formula; space group; system; experimental value; functional; remark; result
(C4H8O2)(C2Cl2); C2/m; -; -; r2SCAN+D4; -; energy of formation -0.13 eV/atom
LiSiBO4; I-4; -; -; HSE06; -; computed least direct gap 9.04 eV
AlMg2LiF8; Cmm2; -; -; G0W0 with the Bethe-Salpeter equation (from r2SCAN); -; "computed optical gap by G0W0 and the Bethe-Salpeter equation 11.00 eV; energy of the lowest direct exciton by G0W0 and the Bethe-Salpeter equation 11.00 eV; computed binding energy of the exciton that the optical gap counts 1.19 eV"
V5K4O14; C2; -; -; the learned potential PET-OMATPES, at its own relaxed structure and not DFT's; -; "volume in a learned potential, at its own relaxed structure 16.96 Å³ per atom; formation energy in a learned potential, at its own relaxed structures -2.457 eV per atom; energy above rivals in a learned potential, at its own relaxed structures 62 meV per atom"
Ba2Li2TeO6; R-3m; -; -; the Bethe-Salpeter equation (on r2SCAN's bands); -; "binding energy of the lowest singlet exciton by the Bethe-Salpeter equation 0.619 eV; height of the lowest singlet exciton above the lowest triplet 186.9 meV"
OsFeO4; I41md; -; -; HSE06; -; "computed least direct gap 1.39 eV; density 8.11 g/cm³"
Sn2Lu3Li3Ge; P-62m; treated as non-magnetic; -; r2SCAN; -; volume 21.6 Å³/atom
CdCsAs; P63/mmc; -; -; HSEsol; -; energy of formation -0.46 eV/atom
CuHf2Sb3; P-4m2; -; -; r2SCAN; -; bulk modulus 102 GPa
Cu2LuSi2; I4/mmm; -; -; r2SCAN; -; energy of formation -0.57 eV/atom
MnLa2O4; Cmce; double counting: following, kelvin: 600; -; PBEsol+DMFT at 600 K, paramagnetic; -; "gap of the paramagnet by DMFT 1.4 eV; paramagnet's largest lasting local moment along one axis by DMFT 4.8 μB; largest instantaneous local moment along one axis by DMFT 4.78 μB"
SmReB2; Pnma; -; -; r2SCAN; -; "density 11.35 g/cm³; energy above competing phases 31 meV/atom; states at Fermi level 0.11 per eV per atom"
FeBe2LiO4; R-3m; -; -; r2SCAN+U; the magnetic order is undecided; net moment 0.62 μB/atom
SrZn2; P42/mmc; no spin; -; r2SCAN; -; computed band gap 0.00 eV
TlS; C2; -; band gap 0.9 eV (thermal gap from electrical transport); r2SCAN+rVV10; -; computed band gap 1.30 eV
NbRe; Pm-3m; -; -; PBE; -; energy of formation -0.28 eV/atom
Be2NbScSi2; P-6m2; treated as non-magnetic; -; r2SCAN; -; energy of formation -0.55 eV/atom
OsCrO4; P2/c; -; -; r2SCAN+U; -; net moment 0.00 μB/atom
BeCl2; I-43m; -; BeCl2 (α): formation enthalpy -490.4 kJ/mol (298 K); r2SCAN0; -; energy of formation -1.66 eV/atom
Tl2GeB2O6; R-3; -; -; r2SCAN+rVV10; -; net moment 0.00 μB/atom
NiAs-type MgS; P63/mmc; -; MgS (Fm-3m): bulk modulus 78.9 GPa; r2SCAN; -; bulk modulus 79 GPa
MoFe15O24; P1; -; -; r2SCAN+U; -; volume 10.8 Å³/atom
C40 VSi2; P6222; -; -; r2SCAN; -; net moment 0.06 μB/atom
FeScO2(OH)2; Cc; double counting: following, kelvin: 600; -; PBEsol+DMFT at 600 K, paramagnetic; -; "paramagnet's gap by DMFT 4.2 eV; paramagnet's largest lasting local moment along one axis by DMFT 4.7 μB; largest instantaneous local moment along one axis by DMFT 4.75 μB"
Mn2Ba2O5; C2; transition: Néel; -; r2SCAN fit to orders, Monte Carlo; -; Néel temperature by the fit to orders 165 K
CrLiCs2F6; Fm-3m; -; -; r2SCAN+U; -; computed band gap 3.95 eV
barite-type KClO4; -; -; density 2.5 g/cm³; r2SCAN+rVV10; -; "density 2.68 g/cm³; energy above competing phases 6 meV/atom; cohesive energy 3.07 eV/atom"
Si3B4O12; C2; -; -; PBE; -; net moment 0.00 μB/atom
NpNa4O5; I4/m; -; -; PBE; -; "density 4.99 g/cm³; energy above competing phases -45 meV/atom; cohesive energy 4.72 eV/atom"
Ni7Lu2; R-3m; -; -; PBE; -; volume 13.8 Å³/atom
Rh2ZnO4 spinel; -; -; volume 11.12 Å³/atom (diffraction); r2SCAN; -; volume 11.0 Å³/atom
Pt2IrNi4Ta3; C2/m; -; -; r2SCAN; -; "density 16.22 g/cm³; cohesive energy 6.61 eV/atom; states at Fermi level 0.418 per eV per atom"